formula; space group; case; method; remark; result; lab value
chalcopyrite CdSiAs2; -; -; PBEsol on HSE06 bands+SOC; -; "electron mobility at 300 K (mean over directions) 4159 cm²/(V s); electron mobility at 300 K (in the basal plane) 3922 cm²/(V s); electron mobility at 300 K (along c) 4634 cm²/(V s); hole mobility at 300 K (mean over directions) 578.4 cm²/(V s); hole mobility at 300 K (in the basal plane) 422.9 cm²/(V s); hole mobility at 300 K (along c) 889.3 cm²/(V s)"; hole mobility 500 cm²/(V s) (chalcopyrite), hole mobility 500 cm²/(V s) (295 K)
chalcopyrite MgSiP2; I-42d; -; PBEsol on HSE06 bands+SOC; -; "electron mobility at 300 K (mean over directions) 498.9 cm²/(V s); electron mobility at 300 K (in the basal plane) 533.4 cm²/(V s); electron mobility at 300 K (along c) 430.2 cm²/(V s); hole mobility at 300 K (mean over directions) 261.1 cm²/(V s); hole mobility at 300 K (in the basal plane) 216.9 cm²/(V s); hole mobility at 300 K (along c) 349.3 cm²/(V s)"; -
intermetallic LiScAuTl; F-43m; -; PBEsol on HSE06 bands+SOC; -; "electron mobility at 300 K (mean over directions) 121.3 cm²/(V s); hole mobility at 300 K (mean over directions) 233.8 cm²/(V s)"; -
zirconium sulfide ZrS2; R-3m; +1.5% biaxial strain in the (0001) plane; PBEsol on HSE06 bands+SOC; -; "electron mobility at 300 K (mean over directions) 44.94 cm²/(V s); electron mobility at 300 K (in the strained plane, on average) 50.79 cm²/(V s); electron mobility at 300 K (normal to the strained plane) 33.23 cm²/(V s); hole mobility at 300 K (mean over directions) 20.15 cm²/(V s); hole mobility at 300 K (in the strained plane, on average) 10.09 cm²/(V s); hole mobility at 300 K (normal to the strained plane) 40.28 cm²/(V s)"; ZrS2 (C6 (CdI2 type), P-3m1): electron mobility 4.3 cm²/(V s) (single crystal, 1.1e+18 carriers per cm³, in the basal plane, 298 K, Hall mobility, n-type)
WSTe; R3m; -1.5% biaxial strain in the (0001) plane; PBEsol on HSE06 bands+SOC; -; "electron mobility at 300 K (mean over directions) 372.4 cm²/(V s); electron mobility at 300 K (in the strained plane, on average) 396.7 cm²/(V s); electron mobility at 300 K (normal to the strained plane) 323.8 cm²/(V s); hole mobility at 300 K (mean over directions) 139.2 cm²/(V s); hole mobility at 300 K (in the strained plane, on average) 163.2 cm²/(V s); hole mobility at 300 K (normal to the strained plane) 91.26 cm²/(V s)"; -
SiP; P-3m1; -2% biaxial strain in the (0001) plane; PBEsol on HSE06 bands+SOC; -; "electron mobility at 300 K (mean over directions) 205.9 cm²/(V s); electron mobility at 300 K (in the strained plane, on average) 187.4 cm²/(V s); electron mobility at 300 K (normal to the strained plane) 243.0 cm²/(V s); hole mobility at 300 K (mean over directions) 147.7 cm²/(V s); hole mobility at 300 K (in the strained plane, on average) 37.89 cm²/(V s); hole mobility at 300 K (normal to the strained plane) 367.4 cm²/(V s)"; -
YRhTe; F-43m; -; PBEsol on HSE06 bands+SOC; -; "electron mobility at 300 K (mean over directions) 723.5 cm²/(V s); electron mobility at 300 K (in the strained plane, on average) 723.5 cm²/(V s); electron mobility at 300 K (normal to the strained plane) 723.5 cm²/(V s); hole mobility at 300 K (mean over directions) 854.7 cm²/(V s); hole mobility at 300 K (in the strained plane, on average) 854.7 cm²/(V s); hole mobility at 300 K (normal to the strained plane) 854.7 cm²/(V s)"; -
Al2CS; P-4m2; +2.25% shear strain between [001] and [110]; PBEsol on HSE06 bands+SOC; -; "electron mobility at 300 K (mean over directions) 807.3 cm²/(V s); hole mobility at 300 K (mean over directions) 166.3 cm²/(V s)"; -
ordered MgSe0.5Te0.5; P3m1; -; PBEsol on HSE06 bands+SOC; -; "electron mobility at 300 K (mean over directions) 291.0 cm²/(V s); electron mobility at 300 K (in the basal plane) 289.7 cm²/(V s); electron mobility at 300 K (along c) 293.4 cm²/(V s); electron mobility at 300 K (in the strained plane, on average) 289.7 cm²/(V s); electron mobility at 300 K (normal to the strained plane) 293.4 cm²/(V s); hole mobility at 300 K (mean over directions) 34.47 cm²/(V s)"; -
1T-HfS2; P-3m1; +1% biaxial strain in the (0001) plane; PBEsol on HSE06 bands+SOC; -; "electron mobility at 300 K (mean over directions) 23.49 cm²/(V s); electron mobility at 300 K (in the strained plane, on average) 30.99 cm²/(V s); electron mobility at 300 K (normal to the strained plane) 8.484 cm²/(V s); hole mobility at 300 K (mean over directions) 20.63 cm²/(V s); hole mobility at 300 K (in the strained plane, on average) 8.667 cm²/(V s); hole mobility at 300 K (normal to the strained plane) 44.56 cm²/(V s)"; -
Li3PS4; P-43m; -; PBEsol on HSE06 bands+SOC; -; electron mobility at 300 K (mean over directions) 58.10 cm²/(V s); -
zinc blende CdSe; -; -; PBEsol on HSE06 bands+SOC; -; "electron mobility at 300 K (mean over directions) 754.4 cm²/(V s); electron mobility at 300 K (along the stress) 754.4 cm²/(V s); electron mobility at 300 K (across the stress, on average) 754.4 cm²/(V s); hole mobility at 300 K (mean over directions) 47.25 cm²/(V s); hole mobility at 300 K (along the stress) 47.25 cm²/(V s); hole mobility at 300 K (across the stress, on average) 47.25 cm²/(V s)"; electron mobility 500 cm²/(V s) (β, single crystal, 300 K, largest measured, nearly pure), hole mobility 10 cm²/(V s) (zincblende, intrinsic)
half-Heusler ZrPtSn; -; +3% uniaxial strain along [001]; PBEsol on HSE06 bands+SOC; -; "electron mobility at 300 K (mean over directions) 89.31 cm²/(V s); electron mobility at 300 K (along the stress) 96.11 cm²/(V s); electron mobility at 300 K (across the stress, on average) 85.90 cm²/(V s); hole mobility at 300 K (mean over directions) 194.3 cm²/(V s); hole mobility at 300 K (along the stress) 166.6 cm²/(V s); hole mobility at 300 K (across the stress, on average) 208.2 cm²/(V s)"; -
BTe; R-3m; -; PBEsol on HSE06 bands+SOC; -; "electron mobility at 300 K (mean over directions) 475.8 cm²/(V s); electron mobility at 300 K (in the basal plane) 618.3 cm²/(V s); hole mobility at 300 K (in the basal plane) 573.4 cm²/(V s)"; -
ordered Cd0.5Zn0.5Te; P-4m2; -; PBEsol on HSE06 bands+SOC; doubtful; "electron mobility at 300 K (mean over directions) 1138 cm²/(V s); electron mobility at 300 K (in the basal plane) 1134 cm²/(V s); electron mobility at 300 K (along c) 1146 cm²/(V s); hole mobility at 300 K (mean over directions) 122.7 cm²/(V s); hole mobility at 300 K (in the basal plane) 133.4 cm²/(V s); hole mobility at 300 K (along c) 101.5 cm²/(V s)"; -
TiSiC2; R3m; -; PBEsol on HSE06 bands+SOC; doubtful; "electron mobility at 300 K (mean over directions) 83.18 cm²/(V s); electron mobility at 300 K (in the basal plane) 90.86 cm²/(V s); electron mobility at 300 K (along c) 67.80 cm²/(V s); electron mobility at 300 K (along the stress) 67.80 cm²/(V s); electron mobility at 300 K (across the stress, on average) 90.86 cm²/(V s)"; -
Al2S2Se; Imm2; -; PBEsol on HSE06 bands+SOC; -; "electron mobility at 300 K (mean over directions) 120.0 cm²/(V s); hole mobility at 300 K (mean over directions) 18.87 cm²/(V s)"; -
B2NP; Pmn21; +3.6% shear strain between [100] and [010]; PBEsol on HSE06 bands+SOC; -; "electron mobility at 300 K (mean over directions) 140.1 cm²/(V s); hole mobility at 300 K (mean over directions) 617.2 cm²/(V s)"; -
niobium ruthenium arsenide NbRuAs; F-43m; -; PBEsol on HSE06 bands+SOC; -; "electron mobility at 300 K (mean over directions) 544.2 cm²/(V s); hole mobility at 300 K (mean over directions) 140.5 cm²/(V s)"; -
rock-salt MgSe; Fm-3m; -; PBEsol on HSE06 bands+SOC; -; "electron mobility at 300 K (mean over directions) 140.1 cm²/(V s); electron mobility at 300 K (along the stress) 140.1 cm²/(V s); electron mobility at 300 K (across the stress, on average) 140.1 cm²/(V s); hole mobility at 300 K (mean over directions) 22.73 cm²/(V s); hole mobility at 300 K (along the stress) 22.73 cm²/(V s); hole mobility at 300 K (across the stress, on average) 22.73 cm²/(V s)"; -
LiSbSe2; R-3m; -; PBEsol on HSE06 bands+SOC; -; "electron mobility at 300 K (mean over directions) 174.6 cm²/(V s); electron mobility at 300 K (in the basal plane) 223.8 cm²/(V s); electron mobility at 300 K (along c) 75.98 cm²/(V s); hole mobility at 300 K (mean over directions) 22.92 cm²/(V s); hole mobility at 300 K (in the basal plane) 19.92 cm²/(V s); hole mobility at 300 K (along c) 28.90 cm²/(V s)"; -
AlSi2HS; P3m1; -; PBEsol on HSE06 bands+SOC; doubtful; "electron mobility at 300 K (mean over directions) 50.57 cm²/(V s); electron mobility at 300 K (in the basal plane) 68.16 cm²/(V s)"; -
zinc blende CdTe; F-43m; -2% biaxial strain in the (111) plane; PBEsol on HSE06 bands+SOC; -; "electron mobility at 300 K (mean over directions) 1226 cm²/(V s); electron mobility at 300 K (in the strained plane, on average) 1209 cm²/(V s); electron mobility at 300 K (normal to the strained plane) 1261 cm²/(V s); hole mobility at 300 K (mean over directions) 171.3 cm²/(V s); hole mobility at 300 K (in the strained plane, on average) 220.1 cm²/(V s); hole mobility at 300 K (normal to the strained plane) 73.69 cm²/(V s)"; unstrained CdTe (F-43m): electron mobility 1050 cm²/(V s) (300 K, low field), hole mobility 100 cm²/(V s) (maximum value)
yttrium scandium indium nitride YSc2InN4; I-4m2; -2.4% biaxial strain in the (001) plane; PBEsol on HSE06 bands+SOC; -; "electron mobility at 300 K (mean over directions) 289.8 cm²/(V s); electron mobility at 300 K (in the strained plane, on average) 404.1 cm²/(V s); electron mobility at 300 K (normal to the strained plane) 61.10 cm²/(V s); hole mobility at 300 K (mean over directions) 127.0 cm²/(V s); hole mobility at 300 K (in the strained plane, on average) 189.8 cm²/(V s); hole mobility at 300 K (normal to the strained plane) 1.400 cm²/(V s)"; -
CsNbS2; P-6m2; -; PBEsol on HSE06 bands+SOC; -; "electron mobility at 300 K (mean over directions) 25.70 cm²/(V s); electron mobility at 300 K (in the basal plane) 37.22 cm²/(V s); electron mobility at 300 K (along c) 2.665 cm²/(V s); hole mobility at 300 K (mean over directions) 212.9 cm²/(V s); hole mobility at 300 K (in the basal plane) 256.0 cm²/(V s); hole mobility at 300 K (along c) 126.7 cm²/(V s)"; -
barium magnesium telluride BaMgTe2; R-3m; -; PBEsol on HSE06 bands+SOC; -; "electron mobility at 300 K (mean over directions) 58.98 cm²/(V s); electron mobility at 300 K (in the basal plane) 56.99 cm²/(V s); electron mobility at 300 K (along c) 62.97 cm²/(V s); hole mobility at 300 K (mean over directions) 67.59 cm²/(V s); hole mobility at 300 K (in the basal plane) 50.05 cm²/(V s); hole mobility at 300 K (along c) 102.7 cm²/(V s)"; -
SiC; Imm2; at 4 GPa; PBEsol on HSE06 bands+SOC; -; electron mobility at 300 K (mean over directions) 1909 cm²/(V s); SiC (4H) at ambient pressure: electron mobility 1000 cm²/(V s) (bulk mobility, upper value)
ordered Mg0.75Zn0.25O; Pmmm; -; PBEsol on HSE06 bands+SOC; -; "electron mobility at 300 K (mean over directions) 243.5 cm²/(V s); electron mobility at 300 K (along the stress) 249.0 cm²/(V s); electron mobility at 300 K (across the stress, on average) 240.8 cm²/(V s)"; -